Simulation summary

Compound; Symmetry; System; experimental value; Functional; Remark; Total magnetic moment per atom [μB/atom]
(1 0 0)-oriented Co₃Si surface; Pmmn, #59; slab thickness = 7.9 Å; -; WC; -; 0.9
(101̄0)-oriented FeCo₈Ni₃ surface; P3̄1m, #162; slab thickness = 7.4 Å; -; GGA-PBEsol; -; 1.5
(101̄0)-oriented Fe₂PtNi surface; R3̄m, #166; slab thickness = 5.3 Å; -; r²SCAN; -; 1.9
(112̄0)-oriented MnSb₂O₆ surface; P3̄1m, #162; slab thickness = 7.8 Å; -; HSE; -; 0.6
(1 0 0)-oriented Ni₅Ge surface; Cmmm, #65; slab thickness = 5.3 Å; -; HSE; doubtful: the cells may be in different spin or electronic states, so their differences needn't come from the stated change; 0.6
BaSr₂IrO₆; C2/m, #12; -; -; r²SCAN; -; 0.3
La₂Pd₂Sn; -; (100)-oriented film, ca. 12 Å thick, in the ordered crystal's own setting, outermost La sites occupied by Sm; -; GGA-PBEsol; -; 0.8
GdPd₂Si₂; Fmmm, #69; -; -; GGA-PBEsol; -; 1.4
Hf₂ZrCo₃; P4/mmm, #123; -; -; HSE12s; doubtful; 0.5
MnS₂; R3̄m, #166; nanosheet, number of layers: 3; -; DFT-LDA; -; 0.9
Co₂Ni₇; -; (112̄0)-oriented film, ~8 Å slab cut parallel to the {211} planes of the cubic parent structure; -; HSE; -; 1.1
ScTa₂VRu₄; P4/mmm, #123; -; -; r2SCAN+rVV10; -; 0.2
Fe2Si; P-62m; (10-10) surface, 16.7 Å film; -; GGA-PBEsol; -; 1.3
Ni₂Si; -; (100)-oriented film, approximately 8 Å thick, with Co on the outermost Ni sites; -; HISS; -; 0.2
GdNi₄In; F4̄3m, #216; -; saturation moment per atom = 1.15 μB (powder, 2 K, SQUID magnetometry); GGA-PBEsol; -; 1.2
VPd₅Cu₄; P4/mmm, #123; -; -; DFT-LDA; -; 0.1
(101̄0)-oriented Nb₂RuCo₃ surface; P6₃/mmc, #194; slab thickness = 8.2 Å; -; r²SCAN; -; 0.8
AgMnSe2; R3m; (11-20) surface, 5.5 Å film; -; DFT-LDA; not the ground state; 1.0
Ru₂Co₃; -; (001)-oriented film, ~13 Å slab cut parallel to the {110} planes of the cubic parent structure; -; DFT-LDA; -; 0.6
(0 0 1)-oriented IrCo₆Ni₅ surface; Immm, #71; slab thickness = 5.2 Å; -; GGA-PBEsol; -; 1.2
MgV2Cl6; C2/m; sheet, 2 layers; -; DFT-LDA; not the ground state; 0.7
TbIr₂B₂; Fddd, #70; -; -; GGA-PBEsol; -; 1.2
Ni3Fe; P4/mmm; (110) surface, 3.5 Å film; -; HSE12s; -; 1.5
MnRh3Pt; P21/m; -; -; BEEF-vdW; not the ground state; 0.5
Rb₂TlFeO₄; I4̄, #82; -; -; PBEsol+U; not the ground state; 0.6
(0 0 1)-oriented MnAlSi surface; P4/nmm, #129; slab thickness = 11.4 Å; -; optB86b-vdW+SOC; -; 0.6
CoPt₃; Pmmm, #47; -; Co0.25Pt0.75 (Pm-3m): saturation moment per atom = 0.61 μB; GGA-PBEsol; -; 0.7
(1 1 0)-oriented Fe₃Pt₂Ni surface; P4/mmm, #123; slab thickness = 3.7 Å; -; GGA-PBEsol; -; 1.8
MnFeCo₂Ni₆; P2₁/m, #11; -; -; HSE; doubtful: the run may have ended in a false, metastable or unconverged electronic or spin state; 1.6
CrMnSe4; P2/m; sheet, 1 layer; -; HISS; -; 0.9
VFe₂Zn₃; P4/mmm, #123; -; -; DFT-LDA; -; 0.8
(101̄0)-oriented PtNi₃ surface; R3̄m, #166; slab thickness = 6.0 Å; -; r2SCAN+rVV10; -; 0.7